DFT results

Q: What does r2SCAN+rVV10 give for CrVO4-type TiPO4 [Cmcm]?
A: The volume is 11.0 Å³ per atom.
Experimentally, it has a volume of 11.09 Å³/atom (diffraction).

Task: estimate the r2SCAN result for ordered Rb0.5K0.5IO3 [P21/c].
Answer: volume 19.8 Å³ per atom

Task: estimate the r2SCAN result for rhombohedral KNbO3.
Answer: magnetic moment 0.00 μB per atom

Q: What does r2SCAN give for ordered Fe3Sn0.5Ge0.5 [P4/mmm]?
A: The magnetic moment is 1.97 μB per atom.

Task: estimate the r2SCAN+rVV10 result for Y3H2 [P63/mmc].
Answer: share of sunlight that a flat surface absorbs 49 %, plasmonic quality −ε1/ε2 at 633 nm 0.00 and reflectance at 633 nm 56 %

Q: What does at 0 K, r2SCAN+rVV10 give for K3WOHS4 [Pmn21]?
A: The largest clamped Pockels coefficient r is 1.75 pm/V, the clamped n³r in the best direction is 11.5 pm/V and the largest clamped n³r over the permittivity along the field is 1.98 pm/V.

Q: What does r2SCAN+rVV10 give for LuAlN2 [P3m1]?
A: The magnetic moment is 0.00 μB per atom.

Task: estimate the rev-vdW-DF2 result for Lu2OBrCl5 [Cm].
Answer: density 4.29 g/cm³ and energy above competing phases 76 meV/atom

Q: What does HSE06 give for NH4GeBr3 [R3]?
A: The computed band gap is 2.12 eV.

Task: estimate the r2SCAN+rVV10 result for Li2SnF4 [C2/m].
Answer: quadrupole splitting of ¹¹⁹Sn 3.45 mm/s

Task: estimate the r2SCAN result for MnP-type RhSb.
Answer: density 10.01 g/cm³, energy above competing phases -69 meV/atom, cohesive energy 4.52 eV/atom and states at Fermi level 0.37 per eV per atom
Experiment gives it a density of 10.27 g/cm³ (X-ray).

Q: What does phonons alone in r2SCAN, at 300 K give for Heusler ScCu2Ga?
A: The mean free path of electrons at 300 K in r2SCAN is 8.1 nm.

Q: What does r2SCAN+rVV10 give for CaNiN [P4/mmm]?
A: The density is 4.26 g/cm³ and the cohesive energy is 4.73 eV/atom.

Q: What does DD-r2SCANH with spin-orbit coupling give for Li4MoO5 [P-1]?
A: The excess of the least direct gap over the band gap by DD-r2SCANH is 0.06 eV.

Q: What does r2SCAN give for Ca3Y2Sc3Al4 [P4/mmm]?
A: The density is 2.84 g/cm³, the cohesive energy is 3.69 eV/atom and the states at Fermi level is 0.492 per eV per atom.

Task: estimate the r2SCAN+rVV10 result for BeSn2OF4 [C2/m].
Answer: formation energy -2.57 eV per atom

Task: estimate the HSE06 result for NaTlBi2Se4 [R-3m].
Answer: computed band gap 1.04 eV

Q: What does DD-r2SCANH with spin-orbit coupling give for ilmenite CdTiO3 [R-3]?
A: The excess of the least direct gap over the band gap by DD-r2SCANH is 0.09 eV.

Q: What does r2SCAN give for SnIF [Ama2]?
A: The magnetic moment is 0.00 μB per atom.

Q: What does HSE06 give for Y2O2S [P63/mmc]?
A: The computed band gap is 4.02 eV.
In the lab, Y2O2S (P-3m1) shows a band gap of 4.6 eV.

Task: estimate the r2SCAN result for Ba3V2O8 [R-3m].
Answer: density-of-states mass of the electrons 5.15 mₑ, electron mass in the lightest direction 2.19 mₑ, electron mass in the heaviest direction 2.92 mₑ, electrons' distance to the next band at their edge 0.36 eV, density-of-states mass of the holes 5.61 mₑ and hole mass in the lightest direction 2.21 mₑ

Q: What does r2SCAN give for Sr4MgRh6Sb6 [Im-3m]?
A: The magnetic moment is 0.00 μB per atom.

Q: What does r2SCAN+rVV10 with independent particles and HSE06's gap, where absorption reaches 1 per μm give for delafossite-type CuTaN2 (remark: by direct transitions alone, 0.22 eV above the indirect gap)?
A: The photon energy at which absorption reaches 1 per μm is 1.73 eV.

Task: estimate the r2SCAN, of the electrons alone, at long wavelengths result for SrTa2O6 [Pbam].
Answer: refractive index 2.091 and birefringence 0.207

Task: estimate the PBEsol result for RuIr3B [P3m1].
Answer: magnetic moment 0.00 μB per atom

Q: What does r2SCAN give for CuBeGe3As5 [P1]?
A: The density is 5.25 g/cm³, the energy above competing phases is 10 meV/atom and the cohesive energy is 3.49 eV/atom.

Task: estimate the r2SCAN result for ordered Ba0.5Ca0.5CO3 [R-3].
Answer: computed band gap 5.46 eV

Q: What does r2SCAN give for LiMgPS4 [I-4]?
A: The largest coupling of a longitudinal thickness vibration is 1.1 %, the largest longitudinal piezoelectric strain coefficient is 7.0 pC/N, the largest longitudinal piezoelectric stress coefficient is 0.18 C/m², the largest transverse coefficient e31,f of a clamped film is 0.34 C/m², the largest longitudinal piezoelectric voltage coefficient is 117.1 mV m/N and the largest harvesting figure e31,f²/ε is 1.9 GPa.

Q: What does r2SCAN+rVV10 give for Na2HfCl6 [P212121]?
A: The computed least direct gap is 4.64 eV.

Q: What does PBEsol give for Pd2BeAl [Fm-3m] (wavelength: 633, thickness: 10)?
A: The least plasma energy over polarisations is 8.11 eV, the ratio of the second-greatest to the greatest of the three principal plasma energies is 1, the reflectance at 633 nm is 75 %, the plasmonic quality −ε1/ε2 at 633 nm is 1.90, the lightness L* is 81 and the redness a* is 5.

Task: estimate the r2SCAN result for CaPd2Al2 [I4/mmm].
Answer: volume 19.2 Å³ per atom

Q: What does r2SCAN give for osarsite (OsAsS) [P21/c]?
A: The density is 10.03 g/cm³, the energy above competing phases is -50 meV/atom and the cohesive energy is 5.09 eV/atom.
In experiments on it, the density is 10.03 g/cm³ (arsenopyrite type, 298 K, X-ray density).